How well do first-principles methods describe C6H18Cl3InO3S3 (P-1)?

### Volume
| source | value | notes |
|---|---|---|
| r²SCAN+rVV10 | 11.42 Å³/atom | calculated |
| expt. | 11.96 Å³/atom | 90 K, diffraction |